Q: What does DFT (PBEsol) give for Y4N2BrCl5 in Cm, no. 8?
A: The computed band-gap energy is 2.00 eV.

Q: What does DFT (PBEsol) give for BaCdGa2Al in I-4m2, no. 119 (remark: without LO-TO splitting)?
A: The highest-frequency Γ mode without LO–TO splitting is 225 cm^-1.

Task: estimate the r2SCAN meta-GGA result for BaPbS2 in Pm, no. 6.
Answer: computed min. direct gap 1.547 eV

Q: What does rVV10 give for SrSnN in P4/nmm?
A: The density of states N(E) averaged over approximately EF ± 0.2 eV is 0.216 states/eV per atom.

Q: What does TASK give for BaFeSO6 in P312, no. 149 (remark: doubtful)?
A: The hole eff. mass (directional harmonic avg.) is 3.794 m₀.

Task: estimate the DFT-LDA result for Rb3AuI2 in Immm.
Answer: speed of sound (shear waves, polycrystal) 1.150 km s⁻¹ and Debye temperature from elastic constants 109.8 K

In the lab, unstrained FeCo2Ga (Fm-3m) shows a saturation moment per atom of 1.292 μB.
Q: What does rSCAN give for FeCo2Ga in Fm-3m (+2.4% biaxial strain in the (001) plane, other dimensions held)?
A: The net spin moment is 1.33 μB/atom.

Task: estimate the HSE12s result for LaGa2Sb in P4/mmm, no. 123.
Answer: density of states N(E) averaged over approximately EF ± 0.2 eV 0.327 states/eV per atom